First-principles data

LaCuOTe [P4/nmm] was studied in r²SCAN, where its crystal cohesive energy equals 5.32 eV atom⁻¹. Within HSE, alpha-anhydrous borax is found to have a volume per atom of 11.5 Å^3/atom. As measured, it has a volume of 11.34 Å³/atom (298 K, diffraction). hexagonal titanium aluminum carbide 312 (Ti3AlC2) [P63/mmc, hexagonal] was studied in MS2, where its C33 equals 319 GPa, its C44 equals 132 GPa and its C66 equals 152 GPa. orthorhombic RbPSe6 [Pca21, orthorhombic] was studied in AM05, where its calculated bandgap equals 1.94 eV.